Calculated properties

[PET-OMat-S (machine-learned potential)] ZnMn2GeO6 in R3, #146 (remark: without LO-TO splitting): maximum zone-center phonon frequency (no LO-TO splitting) = 611 cm-1
[r2SCAN] CaZrIrAl in F-43m, #216: volume per atom = 18.1 Å^3/atom
[r2SCAN+D3(BJ)] S8O in Pca21, at 6 GPa (remark: doubtful): hole effective mass mh* harmonically averaged over directions = 1.190 m_0
[r2SCAN] Co in P4132, #213, -4.5% equibiaxial strain in (110): magnetic moment = 1.79 Bohr magnetons per atom; vs experimental value: unstrained Co (close-packed): saturation moment per atom = 1.7 μB
[rVV10] Ti2TaCu6 in P6/mmm, #191, under 4.5 GPa pressure: calculated electronic band gap = 0.00 eV
[SevenNet-0 (machine-learned potential)] PtAgIr6 in P4/mmm, #123: formation energy = 0.22 eV per atom
[PET-OMat-S (machine-learned potential)] Cu9InSn2 in P-6m2, #187: arithmetic mean of the Voigt and Reuss shear moduli = 14.51 GPa, isotropic Young's modulus in the Voigt–Reuss–Hill (VRH) scheme = 41.20 GPa, elastic tensor component C11 = 86.79 GPa, elastic tensor component C12 = 77.05 GPa, elastic tensor component C13 = 86.57 GPa, elastic tensor component C33 = 133.7 GPa
[SevenNet-l3i5 (machine-learned potential)] Ba2UCoS6 in Fm-3m, #225: arithmetic mean of the Voigt and Reuss shear moduli = 27.87 GPa, isotropic Young's modulus in the Voigt–Reuss–Hill (VRH) scheme = 72.78 GPa, elastic tensor component C11 = 94.99 GPa, elastic tensor component C12 = 46.26 GPa, elastic tensor component C44 = 30.48 GPa, VRH Poisson's ratio = 0.306
[LDA] NbPdNi2Si4 in Pm: mean density of states in a window of roughly ±0.2 eV centred on EF = 0.358 states/eV per atom
[r2SCAN+rVV10] Li2Si3O7 in Pbcm, +0.8% uniaxial strain along [100]: volume per atom = 11.8 Å^3/atom; vs experimental value: unstrained Li2Si3O7 (Pbcm): volume = 11.95 Å³/atom (298 K, diffraction)
[SevenNet-l3i5 (machine-learned potential)] Au3BiO6 in Cmmm, #65 (remark: without LO-TO splitting): maximum zone-center phonon frequency (no LO-TO splitting) = 515 cm-1
[r2SCAN+D3(BJ)] MoP2 in Cmc21, #36, [100] axis strained uniaxially by -0.75%: volume per atom = 14.5 Å^3/atom
[PBEsol] Fe2Co2Pd4As3P in Fmm2, #42, [010], [001] shear strain component = +2.4%: mean density of states in a window of roughly ±0.4 eV centred on EF = 0.843 states/eV per atom, ΔE vs. the undeformed cell = 0.687 meV/atom, shearing stress = 0.721 GPa
[r2SCAN] Be2Zn3Se3Te2 in R3m, #160, under 1 GPa pressure: average electron effective mass = 0.17 m_0
[HSE06] Sr2PdCd in P4/mmm, #123: calculated electronic band gap = 0.00 eV
[PBEsol] UOS in P4/nmm, #129: K0 = 141 GPa